- Hf₇ZrO₁₆ in I4̄m2: DFT-HSE06 ε_inf 4.48, refractive index (RI) 2.12, double refraction 0.094, electronic zero-frequency reflectivity R(0) 0.128, αel 34.2 Å³ per formula unit
- CdI2-type VI₂: DFT-HSE06 ε_inf 4.51, refractive index (RI) 2.12, double refraction 0.216, electronic zero-frequency reflectivity R(0) 0.129, αel 12.6 Å³ per formula unit
- NaNd2OsO6 in P21/c: DFT-HSE06 ε_inf 4.39, refractive index (RI) 2.10, double refraction 0.059, electronic zero-frequency reflectivity R(0) 0.125, αel 16.5 Å³ per formula unit
- SrMgZn2F8 in Cmmm: DFT-r2SCAN (remark: has imaginary modes) ε_inf 2.19, refractive index (RI) 1.48, double refraction 0.044, electronic zero-frequency reflectivity R(0) 0.038, αel 10.6 Å³ per formula unit, frequency of the highest polar LO mode 571 cm-1
- Ca2CoReO6 in P21/c: PBEsol+U ε_inf 8.36, ionic part of the relative permittivity 13.8, refractive index (RI) 2.89, double refraction 0.278, electronic zero-frequency reflectivity R(0) 0.236, αel 19.3 Å³ per formula unit
- CsInP₂O₇ in P2₁/c: DFT-r2SCAN ε_inf 2.62, ionic part of the relative permittivity 3.92, refractive index (RI) 1.62, double refraction 0.005, electronic zero-frequency reflectivity R(0) 0.056, αel 14.2 Å³ per formula unit
- YBi₂NiO₆ in R3: r2SCAN+U and HSE06 ε_inf 6.46, ionic part of the relative permittivity 31.0, refractive index (RI) 2.54, double refraction 0.101, electronic zero-frequency reflectivity R(0) 0.189, αel 21.5 Å³ per formula unit
- LuBi2O4I in P4/mmm: DFT-r2SCAN ε_inf 5.96, ionic part of the relative permittivity 18.3, refractive index (RI) 2.44, double refraction 0.158, electronic zero-frequency reflectivity R(0) 0.175, αel 21.6 Å³ per formula unit
- InAlF₆ in R3̄: DFT-HSE06 ε_inf 2.05, refractive index (RI) 1.43, double refraction 0.006, electronic zero-frequency reflectivity R(0) 0.031, αel 6.18 Å³ per formula unit
- CuSeO₄ in Pnma: DFT-HSE06 ε_inf 3.36, refractive index (RI) 1.83, double refraction 0.025, electronic zero-frequency reflectivity R(0) 0.086, αel 7.82 Å³ per formula unit
- hexagonal La₂O₂S: DFT-HSE06 ε_inf 4.60, refractive index (RI) 2.14, double refraction 0.014, electronic zero-frequency reflectivity R(0) 0.132, αel 12.9 Å³ per formula unit; vs expt.: electronic permittivity = 4.67, refractive index = 2.21
- ScP₃O₉ in Cc: DFT-r2SCAN ε_inf 2.62, ionic part of the relative permittivity 3.68, refractive index (RI) 1.62, double refraction 0.022, electronic zero-frequency reflectivity R(0) 0.056, αel 14.5 Å³ per formula unit
- ZnTiN₂ in I4̄2d: DFT-r2SCAN ε_inf 7.40, ionic part of the relative permittivity 7.11, refractive index (RI) 2.72, double refraction 0.094, electronic zero-frequency reflectivity R(0) 0.214, αel 7.77 Å³ per formula unit
- Rb₃AuGe₄ in Pmmn: DFT-HSE06 ε_inf 7.70, refractive index (RI) 2.77, double refraction 1.216, electronic zero-frequency reflectivity R(0) 0.221, αel 43.9 Å³ per formula unit
- Cd₂B₂O₅ in P1̄: DFT-HSE06 ε_inf 3.09, refractive index (RI) 1.76, double refraction 0.100, electronic zero-frequency reflectivity R(0) 0.075, αel 10.3 Å³ per formula unit
- LaFeF₆ in Fm3̄m: r2SCAN+U and HSE06 (remark: has imaginary modes) ε_inf 2.05, ionic part of the relative permittivity 5.19, refractive index (RI) 1.43, double refraction 0.000, electronic zero-frequency reflectivity R(0) 0.031, αel 9.63 Å³ per formula unit
- ZnMnF₅ in C2/c: r2SCAN+U and HSE06 ε_inf 2.40, ionic part of the relative permittivity 5.49, refractive index (RI) 1.55, double refraction 0.116, electronic zero-frequency reflectivity R(0) 0.046, αel 6.71 Å³ per formula unit
- SrSn2Se3 in Immm: DFT-HSE06 ε_inf 14.2, refractive index (RI) 3.77, double refraction 0.979, electronic zero-frequency reflectivity R(0) 0.337, αel 33.0 Å³ per formula unit
- palmierite-type Ba3Nb2O8 in R-3m: DFT-HSE06 ε_inf 3.42, refractive index (RI) 1.85, double refraction 0.033, electronic zero-frequency reflectivity R(0) 0.089, αel 24.1 Å³ per formula unit
- WMoSeS₃ in P3m1: r2SCAN and r2SCAN+rVV10 ε_inf 11.6, ionic part of the relative permittivity 0.12, refractive index (RI) 3.40, double refraction 1.381, electronic zero-frequency reflectivity R(0) 0.297, αel 20.9 Å³ per formula unit
- Mg2SiO4 in P-3m1: DFT-r2SCAN ε_inf 2.71, ionic part of the relative permittivity 4.79, refractive index (RI) 1.65, double refraction 0.025, electronic zero-frequency reflectivity R(0) 0.060, αel 6.32 Å³ per formula unit; vs expt.: Mg2SiO4 (forsterite): refractive index = 1.67 (at 589 nm, single value for birefringent crystal); Mg2SiO4 (forsterite, Pnma): size of the birefringence = 0.035 (at 589 nm)
- KNaMoO₂F₄ in P4/nmm: DFT-r2SCAN (remark: has imaginary modes) ε_inf 2.29, refractive index (RI) 1.51, double refraction 0.142, electronic zero-frequency reflectivity R(0) 0.042, αel 10.5 Å³ per formula unit, frequency of the highest polar LO mode 955 cm-1
- CH₁₀AlFN₂O₆P₂ in Cmcm: DFT-HSE06 ε_inf 2.30, refractive index (RI) 1.52, double refraction 0.029, electronic zero-frequency reflectivity R(0) 0.042, αel 15.5 Å³ per formula unit
- Zn2Ga2O5 in R3m: DFT-HSE06 ε_inf 3.73, refractive index (RI) 1.93, double refraction 0.013, electronic zero-frequency reflectivity R(0) 0.101, αel 11.1 Å³ per formula unit
- Tb₃Si₂S₈I in C2/c: DFT-HSE06 ε_inf 5.85, refractive index (RI) 2.42, double refraction 0.033, electronic zero-frequency reflectivity R(0) 0.172, αel 46.7 Å³ per formula unit
- SrVF₆ in P1̄: r2SCAN+U and HSE06 ε_inf 2.50, ionic part of the relative permittivity 9.76, refractive index (RI) 1.58, double refraction 0.049, electronic zero-frequency reflectivity R(0) 0.051, αel 7.97 Å³ per formula unit
- PbZrO₄ in I4₁/a: DFT-HSE06 ε_inf 5.46, refractive index (RI) 2.34, double refraction 0.189, electronic zero-frequency reflectivity R(0) 0.160, αel 10.4 Å³ per formula unit
- LiUO₂(AsO₄)·4H₂O in P4/n: DFT-HSE06 ε_inf 2.50, refractive index (RI) 1.58, double refraction 0.053, electronic zero-frequency reflectivity R(0) 0.051, αel 17.6 Å³ per formula unit
- SiSeS in Cmmm: DFT-HSE06 ε_inf 4.59, refractive index (RI) 2.14, double refraction 0.463, electronic zero-frequency reflectivity R(0) 0.132, αel 9.66 Å³ per formula unit
- SrYCuS₃ in Cmcm: DFT-r2SCAN ε_inf 5.98, ionic part of the relative permittivity 8.35, refractive index (RI) 2.44, double refraction 0.179, electronic zero-frequency reflectivity R(0) 0.176, αel 19.5 Å³ per formula unit
- LiGaBr₃ in P2₁/m: DFT-HSE06 ε_inf 3.53, refractive index (RI) 1.88, double refraction 0.031, electronic zero-frequency reflectivity R(0) 0.093, αel 14.4 Å³ per formula unit
- YAl₂N₃ in Cmc2₁: DFT-r2SCAN ε_inf 5.05, ionic part of the relative permittivity 7.68, refractive index (RI) 2.25, double refraction 0.028, electronic zero-frequency reflectivity R(0) 0.148, αel 10.2 Å³ per formula unit